- CsLiS2 [Imm2]: HSE06 theoretical band gap 2.81 eV
- tetragonal GaSb2O4Br [P4/mmm], fixed InSb2O4Br cell: LDA theoretical band gap 0.79 eV
- cubic RuPdP [F-43m]: HSEsol theoretical band gap 0.00 eV
- cubic magnesium sulphide (MgS) [F-43m]: TASK theoretical band gap 5.56 eV
- rhombohedral BZO (BaZrO3) [R-3c]: HSE06 (remark: doubtful) theoretical band gap 4.72 eV [measured: BaZrO3 (Pm-3m): band gap = 4.93 eV (powder, diffuse reflectance)]
- cubic W2ZnO4 [Fd-3m], biaxially strained by -2.25% in the (111) plane: HSE06 theoretical band gap 0.00 eV
- scheelite-type calcium tungsten oxide, under +3.38% shear between [110] and [001]: HISS theoretical band gap 6.70 eV
- Y3GaC [Pm-3m]: PBEsol theoretical band gap 0.00 eV
- cubic TiRh2Zn [Fm-3m]: revTPSS theoretical band gap 0.00 eV
- tetragonal RbKMgH4 [I4mm], under 20 GPa pressure: PBEsol+D3(BJ) theoretical band gap 3.85 eV
- CsNa4H5 [C2/m]: HSE06 theoretical band gap 3.60 eV
- monoclinic Hg3S2Se [C2]: HISS+SOC theoretical band gap 1.89 eV